Computed values

With r2SCAN meta-GGA, we obtain for Tl2Ag2SnTe4 in Fmm2, no. 42 a volume of 31.8 Å^3/atom.

With r2SCAN+rVV10, we obtain for Bi4In2S9 in P-3c1, no. 165 a volume of 25.5 Å^3/atom.

With r2SCAN+rVV10, we obtain for Ga4S in I4/m a volume of 17.8 Å^3/atom.

Calculations on Sc3Ge in P42/n with r2SCAN meta-GGA yield a volume of 21.9 Å^3/atom.

With optB86b-vdW, we obtain for CaCN2 in R-3m, no. 166 a volume of 14.3 Å^3/atom. When it is measured, the volume is 14.54 Å³/atom (diffraction).

Calculations on orthorhombic SrSnO3 in Pnma, no. 62 with r2SCAN meta-GGA yield a volume of 13.3 Å^3/atom. As measured, SrSnO3 (Pnma) has a volume of 13.13 Å³/atom (diffraction).

With r2SCAN meta-GGA, we obtain for CrRu3 in P63/mmc, no. 194 a volume of 13.4 Å^3/atom.

With optB86b-vdW, we obtain for ordered ZnSe0.8S0.2 in I-4, no. 82 a volume of 22.3 Å^3/atom.

With B3LYP, we obtain for CrVO4-type InPO4 a volume of 12.6 Å^3/atom. In the lab, it shows a volume of 11.75 Å³/atom (diffraction).

With HSE06 hybrid DFT, we obtain for YVO2(SeO3)2 in P21/c, no. 14 a volume of 16.6 Å^3/atom. In experiments on YVO2(SeO3)2 (Aem2), the volume is 12.89 Å³/atom (298 K, diffraction).

Calculations on Cu2MgV2O8 in P-1 with r2SCAN+U yield a volume of 11.8 Å^3/atom. In the lab, Cu2MgV2O8 (P21/c) shows a volume of 11.92 Å³/atom (diffraction).

With r2SCAN meta-GGA, we obtain for Li2CdTiO4 in I-42m a volume of 11.9 Å^3/atom.

With r2SCAN meta-GGA, we obtain for TiCo4Ga3 in R-3m a volume of 12.0 Å^3/atom.

Calculations on CsRb2Ho(PO4)2 in P-3m1, no. 164 with r2SCAN meta-GGA yield a volume of 16.5 Å^3/atom.

With r2SCAN+rVV10, we obtain for BaBS3 in P21/c, no. 14 a volume of 26.8 Å^3/atom.

Calculations on SnTe2 in P-3m1, no. 164 with vdW-DF3-opt2 yield a volume of 31.1 Å^3/atom.

With HSEsol, we obtain for CuHgMn2O6 in P-1, no. 2 a volume of 10.4 Å^3/atom.

With r2SCAN meta-GGA, we obtain for Zr4Os2In5 in P2/m, no. 10 a volume of 21.4 Å^3/atom.

Calculations on Pd8InTe2 in P4mm, no. 99 with r2SCAN meta-GGA yield a volume of 17.2 Å^3/atom.

Calculations on Th3C2Br in P63/mmc, no. 194 with r2SCAN meta-GGA yield a volume of 22.3 Å^3/atom.

With r2SCAN+U, we obtain for MnSn(BO3)2 in R-3, no. 148 a volume of 10.1 Å^3/atom. When it is measured, the volume is 10.15 Å³/atom (diffraction).

Calculations on Pr3Ni4Si4 in Immm, no. 71 with revTPSS yield a volume of 17.5 Å^3/atom.

With HSE06 hybrid DFT, we obtain for ZnAlSbTe in Pmn21 a volume of 29.2 Å^3/atom.

With r2SCANh, we obtain for Al2GeO5 in Cmcm a volume of 9.8 Å^3/atom.